DFT results

Crystal, Symmetry, Case, measured, Functional, Remark, Result
PtIrCoRuSi8, Pmm2, -, -, DFT-PBE, -, electronic DOS in a window of about ±0.4 eV centered on the Fermi energy 0.321 states/eV per atom
ZnCuO2, P4mm, -, -, DFT (LDA), doubtful, electronic DOS in a window of about ±0.4 eV centered on the Fermi energy 0.320 states/eV per atom
Ni4Ru4Ge3Si5, Pm, -, -, DFT-PBE, -, electronic DOS in a window of about ±0.4 eV centered on the Fermi energy 0.334 states/eV per atom
Sb2S, Cmce, at 6 gigapascals, -, DFT-r2SCAN, -, electronic DOS in a window of about ±0.4 eV centered on the Fermi energy 0.433 states/eV per atom
NbTaP2, Pmc21, -, -, DFT-PBEsol, -, electronic DOS in a window of about ±0.4 eV centered on the Fermi energy 0.235 states/eV per atom; ΔE relative to the Pmm2 configuration 0.106 meV atom⁻¹
AlV4C3, P63/mmc, with the lattice vectors of Nb4AlC3, -, rev-vdW-DF2, -, electronic DOS in a window of about ±0.4 eV centered on the Fermi energy 0.783 states/eV per atom
TiMo2TaS8, P3m1, -, -, DFT (LDA), -, electronic DOS in a window of about ±0.4 eV centered on the Fermi energy 0.283 states/eV per atom
MoSeO4, P2/m, at 7.5 gigapascals, -, DFT-r2SCAN, -, electronic DOS in a window of about ±0.4 eV centered on the Fermi energy 0.278 states/eV per atom; maximum local spin moment 1.363 Bohr magnetons
SrFeO2, P4/mmm, spins alternating (001) planes, "SrFeO2 (P4/mmm): ordered moment 3.6 μB (for Fe, 10 K, neutron powder diffraction)", WC, -, electronic DOS in a window of about ±0.4 eV centered on the Fermi energy 0.544 states/eV per atom; maximum local spin moment 2.760 Bohr magnetons; energy difference E − E(FM start) 132.5 meV per Fe atom
AgCo, P-6m2, spin polarization neglected, -, SCAN, doubtful, electronic DOS in a window of about ±0.4 eV centered on the Fermi energy 1.927 states/eV per atom
Pd3As, I-4, -, -, DFT-PBEsol, -, electronic DOS in a window of about ±0.4 eV centered on the Fermi energy 0.412 states/eV per atom
Mo3TaS8, Pmm2, -, -, DFT-r2SCAN, -, electronic DOS in a window of about ±0.4 eV centered on the Fermi energy 0.209 states/eV per atom
Bi3Zr5P, P63/mcm, -, -, DFT-PBE, -, electronic DOS in a window of about ±0.4 eV centered on the Fermi energy 0.609 states/eV per atom
HfZr2WF12, R-3m, -, -, optB88-vdW, -, electronic DOS in a window of about ±0.4 eV centered on the Fermi energy 0.514 states/eV per atom
La4MnFe3Si4, P-4m2, +3% biaxial strain in the (110) plane, -, DFT-PBEsol, -, electronic DOS in a window of about ±0.4 eV centered on the Fermi energy 0.954 states/eV per atom; degree of spin polarisation around E_F -17.66 %; maximum local spin moment 1.308 Bohr magnetons; strain energy 15.12 meV atom⁻¹; average of the two in-plane principal stresses (tension taken as positive) 3.895 GPa
ZrAu4, Pnma, +3.38% shear strain between [100] and [010], -, DFT-PBE, -, electronic DOS in a window of about ±0.4 eV centered on the Fermi energy 0.336 states/eV per atom; strain energy 1.807 meV atom⁻¹; τ 0.957 GPa
Ta6O13, C2/m, under biaxial strain of +1.6% in the (001) plane, -, DFT-PBEsol, -, electronic DOS in a window of about ±0.4 eV centered on the Fermi energy 0.269 states/eV per atom; strain energy 8.847 meV atom⁻¹; average of the two in-plane principal stresses (tension taken as positive) 6.343 GPa
Sb3B5N8, P3m1, -, -, DFT (LDA), -, electronic DOS in a window of about ±0.4 eV centered on the Fermi energy 0.073 states/eV per atom
Ti2VCN2, C2/m, Immm order, -, LDA (VWN), -, electronic DOS in a window of about ±0.4 eV centered on the Fermi energy 0.453 states/eV per atom
Nb8C3N5, Amm2, +0.75% strain applied along the [010] axis, -, DFT (LDA), -, electronic DOS in a window of about ±0.4 eV centered on the Fermi energy 0.421 states/eV per atom
Mo3ReS5Se3, Cm, -1.2% biaxial strain in the (100) plane, -, GFN1-xTB (tight binding), -, electronic DOS in a window of about ±0.4 eV centered on the Fermi energy 0.262 states/eV per atom
Mo2WZrS8, Pmm2, -, -, optB88-vdW, "doubtful: the average over energy may be far from the value at the Fermi level itself, and can even change the other way", electronic DOS in a window of about ±0.4 eV centered on the Fermi energy 0.306 states/eV per atom
Ru7B3, P63mc, -, -, DFT-r2SCAN, -, electronic DOS in a window of about ±0.4 eV centered on the Fermi energy 0.821 states/eV per atom
Mo2W3HfN6, C2/m, -, -, DFT (LDA), -, electronic DOS in a window of about ±0.4 eV centered on the Fermi energy 0.358 states/eV per atom
Au, I4/mmm, -, -, PW91, -, electronic DOS in a window of about ±0.4 eV centered on the Fermi energy 0.307 states/eV per atom
MoW5N6, P-6m2, -, -, DFT (LDA), -, electronic DOS in a window of about ±0.4 eV centered on the Fermi energy 0.497 states/eV per atom
Ti3HfSi4, P21/m, under biaxial strain of +3% in the (001) plane, -, r2SCAN+rVV10, -, electronic DOS in a window of about ±0.4 eV centered on the Fermi energy 0.394 states/eV per atom
ZrNbN2, P3m1, +4.5% shear strain between [11-20] and [1-100], -, DFT-PBE, -, electronic DOS in a window of about ±0.4 eV centered on the Fermi energy 0.414 states/eV per atom; strain energy 10.63 meV atom⁻¹; τ 6.491 GPa
Mn2IrPd, C2/m, "+2% biaxial strain in the (001) plane, other dimensions held", -, DFT-PBEsol, -, electronic DOS in a window of about ±0.4 eV centered on the Fermi energy 0.953 states/eV per atom; maximum local spin moment 3.221 Bohr magnetons; strain energy 12.70 meV atom⁻¹; average of the two in-plane principal stresses (tension taken as positive) 7.350 GPa
Zr10Al6O, P-31m, -, -, DFT (LDA), -, electronic DOS in a window of about ±0.4 eV centered on the Fermi energy 0.867 states/eV per atom
RuIr3O8, R-3, -1.6% biaxial strain in the (0001) plane, -, AM05, doubtful, electronic DOS in a window of about ±0.4 eV centered on the Fermi energy 0.567 states/eV per atom
Pd2PSb2I, P21, -, -, DFT-r2SCAN, -, electronic DOS in a window of about ±0.4 eV centered on the Fermi energy 0.376 states/eV per atom